{"formula": "hcp Cu", "xc": "DFT-PBE", "D_calc [g cm⁻³]": 8.808, "mean nearest-neighbour (NN) spacing [angstrom]": 2.568, "lattice parameter a [angstrom]": 2.569, "c-axis length [angstrom]": 4.193, "average of the 12 shortest interatomic distances from the Cu site [angstrom]": 2.568, "experiment": "Cu (fcc, Fm-3m): density 8.9 g/cm³"}
{"formula": "Hf2ZrS6", "case": "isolated sheet, biaxial in-plane strain ε = -1%", "xc": "DFT-PBEsol", "theoretical bandgap [eV]": 0.93}
{"formula": "trigonal La5YO9", "sg": "P3m1", "case": "shear strain of +4.5% between the [0001] and [1-100] directions", "xc": "SevenNet-0 (machine-learned potential)", "strain energy per atom [meV/atom]": 5.098, "shear stress [GPa]": 2.255}
{"formula": "t-HfO2", "case": "biaxial ε_∥ = -3%, (110) plane", "xc": "HSE06@PBE", "theoretical minimum direct band gap [eV]": 6.311, "experiment": "unstrained HfO2 (monoclinic, P21/c): smallest direct gap 5.61 eV (powder, 300 K, diffuse reflectance)"}